Simulation summary

crystal; space group; system; functional; remark; result; experiment
Ni₈PtPdCo₄; P2/m; -; MACE-MPA-0 (machine-learned potential); -; volume 12 Å³ per atom; -
rutile-type rhodium(IV) oxide; -; -; r2SCAN; -; "lattice constant a 4.488 Å; lattice constant c 3.092 Å"; a = 4.486, c = 3.088 Å (powder)
BiSnSbS₄; -; neutral Bi on the Sb site in a sheet, 28-atom simulation cell; r2SCAN; doubtful; electron affinity 5.1 eV; -
CaIn; I4/mmm; neutral C interstitial, 32-atom cell; PBEsol; -; largest shift of a host atom 0.101 Å; -